DFT results

formula & space group & system & theory & remark & volume [Å³/atom] & expt. \\
\hline
Mn6FeGaO2 & Fm-3m & - & MS-B86bl & - & 12.3 & - \\
Nb6C5N & P-31m & -1.5% biaxial strain in the (0001) plane & PET-OMAD-S (machine-learned potential) & - & 10.6 & - \\
MoCo & Pm3̄m & - & EAM (force field) & not the ground state & 13.7 & - \\
La₄Zn₄InSn₃ & Pm & - & HSE & - & 25.7 & - \\
CuTlSeS & P4̄ & - & PET-MAD-S 1.6 (machine-learned potential) & - & 23.8 & - \\
BaTiP2 & R-3m & - & r2SCAN+SOC & - & 22.8 & - \\
CdAlAsTe & R3m & - & GGA-PBEsol & - & 27.9 & - \\
VNiAs & Pnma & +2% uniaxial strain along [100] & GGA-PBEsol & - & 12.7 & - \\
Co₃Ag₂Cu & C2/m & - & EAM (force field) & - & 13.5 & - \\
La4In3 & R-3 & - & optB88-vdW & - & 32.2 & - \\
TaOsAgO₆ & P312 & +2% isotropic strain within the (0001) plane & GGA-PBEsol & - & 12.6 & - \\
Cu2AlGaTe4 & Pc & - & GGA-PBEsol & - & 26.8 & - \\
SrMg2P2O8 & R-3 & - & GGA-PBEsol & - & 11.2 & - \\
B19 VPt & Pmma & - & DFT-LDA & - & 13.5 & VPt (P4/mmm): volume 14.08 Å³/atom (diffraction) \\
Mg₅Y & P4/mmm & - & optPBE-vdW & - & 24.2 & - \\
CsRb₂Au₃Sb₂ & R3̄m & - & GGA-PBEsol & - & 32.8 & - \\
C16H6S6 & C2/c & - & r2SCAN+D4 & - & 12.6 & volume 12.73 Å³/atom (160 K, diffraction) \\
Sr₂HgAsSb & Cmc2₁ & -0.5% isotropic strain within the (001) plane & PET-OMAD-S (machine-learned potential) & - & 29.9 & - \\
Cd₅SSeTe₃ & R3m & +1.5% isotropic strain within the (0001) plane & HSE & - & 32.5 & - \\
Mg₄SSeTe₂ & P4̄m2 & - & GGA-PBEsol & - & 28.5 & - \\
Ta₂GaSe₂ & R3̄m & +1.5% isotropic strain within the (0001) plane & rev-vdW-DF2 & - & 19.9 & - \\
Ba₂AlGaSn₂H₂ & P3m1 & - & GGA-PBEsol & - & 23.2 & - \\
Cs3AuGe4 & Pmmn & -0.5% uniaxial strain along [010] & PET-OMAD-S (machine-learned potential) & - & 34.9 & unstrained Cs3AuGe4 (Pmmn): volume 35.69 Å³/atom (diffraction) \\
HfTiCu & P4/nmm & - & r²SCAN & - & 16.8 & - \\